Simulation summary

When VOF2 (C2/c) is calculated with v2-sregTM, the net magnetic moment μ is 0.25 μB per atom.

When an ultrathin sheet of SnZnSe2 (strained +2.4% along both in-plane axes) is calculated with PBEsol+D3(BJ) (remark: doubtful), the electron affinity (EA) is 4.25 eV.

We ran r²SCAN-L on Ti2CrRuN4 (P-6m2) and found that its DOS near EF (about ±0.2 eV) is 0.673 states/eV per atom.

When HfTi3Si4 (Pmmm) is calculated with rev-vdW-DF2 (remark: doubtful: it includes the strain energy of another functional's geometry), the ΔEf is -0.49 eV per atom.

When kyanite (Al2SiO5) (P-1) (-1.5% uniaxial strain along [010]) is calculated with HSE06, the calculated minimum direct band gap is 7.928 eV, the strain energy is 2.278 meV/atom and the axial stress under uniaxial loading (tensile positive) is -5.137 GPa. Experimentally, unstrained Al2SiO5 (kyanite, P-1) has a band gap of 9.4 eV (300 K, normal-incidence specular reflectance).

We ran r²SCAN on Zn3In2Se6 (R3) (uniaxial strain ∥ [11-20]: +0.75%) and found that its harmonic average of the effective mass of holes over crystal directions is 0.384 m₀, its strain energy is 0.241 meV/atom and its axial stress under uniaxial loading (tensile positive) is 0.446 GPa.

We ran rVV10 on Cu2HfTe3 (P21/m) and found that its mean atomic volume is 26.3 A^3/atom. Experiment gives Cu2HfTe3 (C2/m) a volume of 24.42 Å³/atom (diffraction).

When Y4Pt4Ga (C2/m) is calculated with HSE06, the mean atomic volume is 21.7 A^3/atom.

We ran r²SCAN on Mg3PtPd8 (R-3m) and found that its ρ_calc is 9.136 g/cm³, its average distance from each atom to its closest neighbor is 2.690 Å, its cell parameter a is 5.164 Å, its c-axis lattice parameter is 26.43 Å and its mean distance between the Mg site and its first-shell neighbors is 3.204 Å.

When N-Nb2O5 (C2/m) (+3% biaxial strain in the (100) plane) is calculated with HISS, the calculated minimum direct band gap is 4.091 eV and the harmonic average of the effective mass of holes over crystal directions is 7.916 m₀. Measurements on unstrained Nb2O5 (orthorhombic, Pbam) find a band gap of 3.5 eV.

We ran TM on CdPt4PdSb (P4/mmm) and found that its ΔEf is -0.29 eV per atom.

When C5FeTe5 (C2/c) is calculated with HSE06, the calculated minimum direct band gap is 1.177 eV and the harmonic average of the effective mass of holes over crystal directions is 0.562 m₀.

We ran PBEsol on ordered NaInS1.5Te0.5 (C2) and found that its static dielectric constant ε0 is 8.9.

We ran HSE06+D3(BJ) on W3VS6Te2 (Imm2) and found that its calculated energy band gap is 0.00 eV.

When FeNb2TeS5 (Cm) is calculated with r²SCAN+rVV10, the net magnetic moment μ is 0.27 μB per atom.

When TiHfZrTaSe8 (Cm) (at 1 gigapascals) is calculated with r²SCAN+D3(BJ), the mean atomic volume is 22.9 A^3/atom.